Lattice constant a: calculated and measured

Mg6Cu16Si7-type Zr6Ni16Ge7. Calculations give 11.65 Å with DFT-PBE. Experiment gives 11.689 Å (Mg6Cu16Si7 type).

Nd3MnAlS7 (P63). Calculations give 10.01 Å with DFT-PBE. Measurements give 9.923 Å.

GdTlSe2 (R-3m). Calculations give 4.149 Å with DFT-PBEsol. Experiment gives 4.23 Å (α-NaFeO2 type).

NdNiO2 (P4/mmm). Calculations give 3.838 Å with DFT-PBEsol. Experiment gives 3.928 Å (infinite-layer tetragonal, 300 K, powder XRD).

antiperovskite Sr3PbO (Pm-3m). Calculations give 5.123 Å with DFT-PBEsol, 5.203 Å with DFT-PBE and 5.167 Å with DFT-r2SCAN. Experiment gives 5.15 Å (antiperovskite).

SrAuSi3 (I4mm). Calculations give 4.415 Å with DFT-r2SCAN, 4.361 Å with DFT (LDA) and 4.45 Å with DFT-PBE. Experiment gives 4.409 Å.

Zr3Al2 (P42/mnm). Calculations give 7.656 Å with DFT-r2SCAN. Experiment gives 7.63 Å (Zr3Al2 type), 7.633 Å (tetragonal) and 7.645 Å (tetragonal).

BaAl2 (Fd-3m). Calculations give 8.511 Å with DFT-r2SCAN and 8.392 Å with DFT-PBEsol. Experiment gives 8.702 Å.

Ag5IO6 (R-3c). Calculations give 5.998 Å with DFT-PBE, 5.889 Å with DFT-r2SCAN and 5.74 Å with DFT (LDA). Measurements give 5.937 Å (diffraction).

Cd4Al6O12S (I-43m). Calculations give 8.842 Å with DFT-r2SCAN and 8.943 Å with DFT-PBE. Experiment gives 8.82 Å (powder).

Eu4OI6 (P63mc). Calculations give 10.57 Å with PBE+U. In the lab it is 10.403 Å (single crystal, 293 K, single-crystal X-ray diffraction) and 10.404 Å (293 K, diffraction).

K4HgP2 (R-3m). Calculations give 5.7 Å with DFT-PBE, 5.654 Å with DFT-r2SCAN and 5.609 Å with DFT-PBEsol. Measurements give 5.671 Å (diffraction).

1T-Gd2CCl2 (P-3m1). Calculations give 3.781 Å with rVV10. Measurements give 3.763 Å (diffraction).

CsHgN3O6 (R3). Calculations give 7.923 Å with DFT-HSE06. Measurements give 7.83 Å (powder X-ray diffraction).

GdTl3 (Pm-3m). Calculations give 4.806 Å with DFT-PBE. In the lab it is 4.696 Å (AuCu3 type, X-ray diffraction).

Ti5GaSb2 (I4/mcm). Calculations give 10.43 Å with DFT-r2SCAN. Measurements give 10.642 Å (tetragonal).